DFT results

compound	space group	system	experiment	functional	remark	result
anatase-type ZrO2	-	under biaxial strain of +1% in the (001) plane	ZrO2 (phase not stated): band gap 5.8 eV (gate oxide)	LDA (VWN)+SOC	-	calculated band gap 3.73 eV
Ge1 O8 Zr3	Pmmm	-	-	DFT (PBE)	-	speed of sound (shear waves, polycrystal) 4.146 km s⁻¹; Debye temperature from elastic constants 596.0 K
Co1 Ni1 Te2	P-3m1	-2% axial strain in the [0001] direction	-	DFT (PBEsol)	-	lowest zone-center optical phonon frequency (negative if imaginary) 81.72 cm-1
Hf1 O4 Si1	Cmmm	under biaxial strain of +1.2% in the (001) plane	unstrained Hf1 O4 Si1 (amorphous): band gap 6.0 eV	hybrid DFT (HSE06)	-	calculated band gap 3.36 eV
ordered Ba0.5Ca0.5HfO3	P4/mmm	-	-	MACE-MPA-0+D3(BJ) (machine-learned potential)	-	ΔH_f -3.55 eV per atom
Ga1 N2 Y1	P3m1	-	-	DFT (PBEsol)	-	average volume per atom 11.8 A^3/atom
Pb2 Se3 Sn1	P-3m1	P = 2 GPa	Pb2 Se3 Sn1 (alloy, Fm-3m): band gap 0.1 eV (film, doped, 2 K, infrared Landau-level magneto-spectroscopy)	B3LYP	-	calculated direct gap E_g,dir 1.008 eV
SbPF10	P-1	-	-	PBE+D3(BJ)	-	electron band mass 1.25 m₀
ordered Si1.5Ge1.5N4	R3	+1.5% axial strain in the [0001] direction	-	PBE+D3(BJ)	-	electron band mass 0.33 m₀
Ge5 Si1	Imm2	-	-	optB86b-vdW	doubtful: the gap is so narrow that the bands may be crossed or inverted	calculated band gap 0.10 eV
Al1 B1 N2	Pmc2_1	+2% axial strain in the [100] direction	-	GW (G₀W₀@PBE)	-	calculated band gap 5.75 eV
ferruccite (NaBF4)	Cmcm	-0.5% biaxial strain in the (100) plane	-	HSE06@PBE	-	calculated direct gap E_g,dir 10.61 eV
La2WMoN6	Pmm2	+2.4% uniaxial strain along [010]	-	DFT (PBE)	doubtful	cell parameter along the c axis 4.437 angstrom
Cu2MnSn	Cmcm	-1.5% biaxial strain in the (100) plane	unstrained Cu2MnSn (Heusler, Fm-3m): ordered moment 4.1 μB (for Mn)	DFT (PBEsol)	-	N(E) within ~0.2 eV of E_F 0.503 states/eV per atom; spin polarisation near the Fermi level -19.87 %; maximum spin magnetic moment on a single atom 3.123 Bohr magnetons; E_strained − E_unstrained 4.364 meV/atom; average in-plane stress (σ_xx + σ_yy)/2 (tensile > 0) -2.989 GPa
ordered Hf0.5Ti0.5Se2	P-4m2	P = 2 GPa	-	DFT (PBEsol)	doubtful	N(E) within ~0.2 eV of E_F 0.118 states/eV per atom
Janus SnSSe	-	-	-	hybrid DFT (HSE06)	-	calculated direct gap E_g,dir 2.109 eV
NiAs-type AlP	-	-	-	PET-OMat-S (machine-learned potential)	without LO-TO splitting	top zone-centre optical mode 396 cm-1
PtAl4	C2/m	at 10 GPa	-	DFT (PBE)	-	average volume per atom 14.5 A^3/atom
Ga3 In3 O12 W1	R3	under biaxial strain of +2% in the (0001) plane	-	r2SCAN+rVV10	-	average volume per atom 11.5 A^3/atom
Co1 Mn1 Sc1	Imma	[010]–[001] shear strain: +1.12%	-	DFT (PBEsol)	not the ground state	nearest-neighbor distance averaged over all atoms 2.476 angstrom; shortest Mn–X distance (X in the first shell) 2.276 angstrom; maximum first-shell Mn–neighbour separation r_max 2.436 angstrom
ordered Sn0.25Si0.25Ge0.5	P3m1	+3% biaxial (0001) strain at constant perpendicular cell length	-	GFN1-xTB (tight binding)	without LO-TO splitting	top zone-centre optical mode 281 cm-1
1T-HfSe2	-	-	-	optB88-vdW	-	elastic modulus C33 36.19 GPa; elastic modulus C44 10.09 GPa; Poisson's ratio (Voigt–Reuss–Hill average) 0.222
ordered Sn0.125Ge0.875S0.25Se0.75	Pm	under biaxial strain of +0.8% in the (001) plane	-	PBE0@PBE	-	calculated band gap 1.81 eV
Hf1 S6 Sn1 Zr1	P3m1	under biaxial strain of +0.75% in the (0001) plane	-	PBE+D3(BJ)	-	unit-cell parameter a 3.659 angstrom; cell parameter along the c axis 17.21 angstrom; density 4.831 g/cm^3; nearest-neighbor distance averaged over all atoms 2.564 angstrom; shortest Hf–X distance (X in the first shell) 2.549 angstrom; maximum first-shell Hf–neighbour separation r_max 2.549 angstrom